Compound	Symmetry	System	expt.	Theory	Result
Al2Se3	Cc	-	-	r²SCAN	a-axis length 11.81 Å; unit cell dimension b 6.773 Å; c lattice constant 7.388 Å
SbNbS$_4$	P$\bar{6}$m2	germanium-for-antimony substitution (Ge$_{\mathrm{Sb}}$), 25% Ge	-	rVV10	a-axis length 3.486 Å; c lattice constant 12.10 Å; ⟨d$_{NN}$⟩ (dopant site, 6-fold coordination) 2.545 Å; lattice volume change on a per-atom basis -2.759 %
Sr2InAl7	C222	Ba substituting for Sr, 16.7% Ba	-	r²SCAN	a-axis length 6.422 Å; unit cell dimension b 11.28 Å; c lattice constant 6.405 Å; ⟨d$_{NN}$⟩ (dopant site, 16-fold coordination) 3.553 Å; lattice volume change on a per-atom basis 0.768 %
SbI3Cl8	P-1	Se substituting for Cl (site 2 of 4), 1 in 24	-	r²SCAN+D3(BJ)	a-axis length 7.042 Å; unit cell dimension b 7.120 Å; c lattice constant 7.791 Å; mean separation between the doped site and its nearest neighbour (NN) 2.445 Å; lattice volume change on a per-atom basis 0.921 %
Al$_5$TaTi$_2$	P4/mmm	-	-	GGA-PBEsol	a-axis length 3.908 Å; c lattice constant 8.254 Å
MgZnSe2	P3m1	As substituting for Se (next to 1 Mg and 3 Zn), under -0.8% of biaxial strain in the (0001) plane, 1 in 18	-	GGA-PBEsol	a-axis length 4.053 Å; c lattice constant 6.783 Å; ⟨d$_{NN}$⟩ (dopant site, 4-fold coordination) 2.464 Å; lattice volume change on a per-atom basis 0.456 %
LiNaSb$_2$Se$_4$	Cm	cadmium-for-lithium substitution (Cd$_{\mathrm{Li}}$), 1 in 4	-	GGA-PBEsol	a-axis length 5.767 Å; unit cell dimension b 5.759 Å; c lattice constant 11.67 Å; ⟨d$_{NN}$⟩ (dopant site, 6-fold coordination) 2.848 Å; lattice volume change on a per-atom basis 0.080 %
ordered WGe$_{0.5}$Si$_{1.5}$	Amm2	bismuth-for-germanium substitution (Bi$_{\mathrm{Ge}}$), 25% Bi	-	GGA-PBEsol	a-axis length 4.612 Å; unit cell dimension b 4.621 Å; c lattice constant 8.032 Å; ⟨d$_{NN}$⟩ (dopant site, 10-fold coordination) 2.758 Å; lattice volume change on a per-atom basis 3.426 %
InCu$_2$ScO$_4$	P$\bar{3}$m1	nitrogen-for-oxygen substitution (N$_{\mathrm{O}}$) (site 2 of 2), 25% N	-	DFT-LDA	a-axis length 3.219 Å; c lattice constant 11.41 Å; mean separation between the doped site and its nearest neighbour (NN) 1.747 Å; lattice volume change on a per-atom basis 0.445 %
corundum-type In$_2$S$_3$	-	-	a = 6.561, c = 17.57 Å (diffraction)	GGA-PBEsol	a-axis length 6.566 Å; c lattice constant 17.60 Å
GeSb	Fm$\bar{3}$m	-	-	GGA-PBEsol	a-axis length 5.721 Å; density ρ 6.895 g/cc; ⟨d$_{NN}$⟩ 2.861 Å; shortest interatomic distance d$_{min}$ 2.861 Å
Ti3Pb	P63/mmc	-	-	GGA-PBEsol	a-axis length 5.904 Å; c lattice constant 4.745 Å; density ρ 8.135 g/cc; ⟨d$_{NN}$⟩ 2.879 Å; shortest interatomic distance d$_{min}$ 2.854 Å
SnSi$_2$Ge$_3$	I$\bar{4}$m2	carbon-for-germanium substitution (C$_{\mathrm{Ge}}$) (next to 4 Si), 3.7% C	-	GGA-PBEsol	a-axis length 4.013 Å; c lattice constant 17.16 Å; ⟨d$_{NN}$⟩ (dopant site, 4-fold coordination) 2.045 Å; lattice volume change on a per-atom basis -2.334 %
monoclinic WZnO$_4$	-	-	a = 4.699, b = 5.729, c = 4.937 Å (single crystal, 293 K, single-crystal X-ray diffraction, on the paper's own axes)	GGA-PBEsol	a-axis length 4.664 Å; unit cell dimension b 5.710 Å; c lattice constant 4.910 Å
PbCdI4	P3m1	Au substituting for Cd, 1 in 4	-	PBE+D3(BJ)	a-axis length 4.359 Å; c lattice constant 13.90 Å; ⟨d$_{NN}$⟩ (dopant site, 6-fold coordination) 3.017 Å; lattice volume change on a per-atom basis -0.147 %
ordered AlSb$_{0.5}$As$_{0.5}$	P$\bar{4}$m2	sulfur-for-arsenic substitution (S$_{\mathrm{As}}$), 1 in 8	-	GGA-PBEsol	a-axis length 4.202 Å; c lattice constant 5.851 Å; ⟨d$_{NN}$⟩ (dopant site, 4-fold coordination) 2.481 Å; lattice volume change on a per-atom basis -0.697 %